Computed values

vdW-DF predicts that PdNi2TaTi2Ge3 (Amm2, No. 38) (-0.75% equibiaxial strain in (001)) has a calculated E_gap of 0.00 eV.
GFN1-xTB (tight binding) predicts that β-silicon nitride (-0.5% equibiaxial strain in (10-10)) has a calculated E_gap of 4.84 eV. In the lab, unstrained Si3N4 (amorphous) shows a band gap of 5.0 eV (approximate value).
HSE06@PBE gives orthorhombic barium hydride (+2.4% [100] uniaxial strain) a calculated E_gap of 3.77 eV.
PBE0@PBE predicts that ordered AlAs0.125P0.375Sb0.5 (R3m, No. 160) (under 1.5 GPa) has a calculated E_gap of 1.67 eV.
DFT (PBE) predicts that AlGaNP (P3m1, No. 156) has a calculated E_gap of 0.00 eV.
DFT (PBEsol) gives PtIr7 (Cmmm, No. 65) (+2.4% equibiaxial strain in (010)) a calculated E_gap of 0.00 eV.
revPBE gives Ga3Ti2Hf3 (P63/mcm, No. 193) ((0001) biaxial strain, ε∥ = +2.4%, ε⊥ = 0) a calculated E_gap of 0.00 eV.
DFT (PBEsol) predicts that Au2MnLa (P4/mmm, No. 123) ((001) biaxial strain, ε∥ = +2%, ε⊥ = 0) has a calculated E_gap of 0.00 eV.
optB88-vdW predicts that a sheet of ZrSSe (in the TiSSe lattice) has a calculated E_gap of 0.00 eV.
AM05 predicts that ferruccite (sodium tetrafluoroborate) (Cmcm, No. 63) has a calculated E_gap of 8.17 eV.
PBE0 predicts that ordered Ge0.25Si0.75 (P-4m2, No. 115) has a calculated E_gap of 1.61 eV.
AM05 predicts that ordered Cd0.5Zn0.5O (P3m1, No. 156) (in the MgZnO2 lattice) has a calculated E_gap of 0.00 eV.
LAK gives V4CN3 (P3m1, No. 156) (under uniaxial strain of -2.25% in the [11-20] direction, other dimensions fixed) a calculated E_gap of 0.00 eV.
DFT (LDA) predicts that MgZn2Te3 (P3m1) (+1.6% biaxial strain in the (11-20) plane, other dimensions held) has a calculated E_gap of 1.01 eV.
B3LYP gives ordered Al0.75Ga0.25Sb (P-43m, No. 215) (under 1.5 GPa) a calculated E_gap of 1.59 eV.
DFT (PBE) gives AlGa2Sb3 (P63mc, No. 186) (remark: doubtful: the gap is so narrow that the bands may be crossed or inverted) a calculated E_gap of 0.02 eV.
mBJ gives yttrium niobate (YNbO4) (P-4m2, No. 115) a calculated E_gap of 2.67 eV. Measurements on YNbO4 (monoclinic fergusonite, C2/c) find a band gap of 4.55 eV (powder, UV-vis diffuse reflectance).
HSE06@PBE predicts that Ga3AlN4 (Cm) has a calculated E_gap of 3.48 eV. When Ga3AlN4 (alloy, P63mc) is measured, the band gap is 3.95 eV (film, 106 nm, 300 K, spectroscopic ellipsometry).
DFT (LDA) predicts that In4CuAg3 (Pmm2, No. 25) ((001) biaxial strain, ε∥ = +1.5%, ε⊥ = 0) has a calculated E_gap of 0.00 eV.
DFT (PBE) gives a sheet of Ga4Te2SeS a calculated E_gap of 1.56 eV.
GW (G0W0 from PBE) gives ordered AlSe0.75S0.25 (P3m1, No. 156) a calculated E_gap of 2.03 eV.
HSE06@PBE gives ordered In0.5GaAl0.5O3 (Cm, No. 8) a calculated E_gap of 3.78 eV.
DFT (r2SCAN) predicts that NiMnSb (F-43m, No. 216) (in the MnPtSb lattice) has a calculated E_gap of 0.00 eV. Experiment gives unstrained NiMnSb (C1_b half-Heusler, F-43m) a band gap of 0 eV (metallic, no gap).
GW (G0W0 from LDA) predicts that 1T-hafnium diselenide (P-3m1, No. 164) has a calculated E_gap of 0.90 eV. In the lab, it shows a band gap of 1.1 eV.
HSE06@PBE predicts that Mg7ZnO8 (Cmmm) (-2.25% uniaxial strain along [100]) has a calculated E_gap of 5.88 eV.
DFT (r2SCAN) predicts that AlIn2Sb3 (P-3m1, No. 164) has a calculated E_gap of 0.00 eV.
HSE06@PBE gives ordered Mg0.5Cd0.5Se (P3m1, No. 156) a calculated E_gap of 2.34 eV.
PBE0@PBE gives ordered Ge0.75Si0.25O2 (Immm, No. 71) a calculated E_gap of 4.50 eV.
DFT (LDA) predicts that a sheet of Sn3SO6 (in the Pb3SO6 lattice) has a calculated E_gap of 2.12 eV.
DFT (LDA) gives Al2BiLaO6 (I-42m, No. 121) a calculated E_gap of 2.51 eV.
r2SCAN+D3(BJ) predicts that gray selenium (+1% [11-20] uniaxial strain) has a calculated E_gap of 1.12 eV. Measurements on unstrained Se (hexagonal selenium, P3121) find a band gap of 1.8 eV (quoted experimental value).
hybrid DFT (HSE06) predicts that Al2GaInS5O (P1, No. 1) ((001) biaxial strain, ε∥ = +3%, ε⊥ = 0) has a calculated E_gap of 1.98 eV.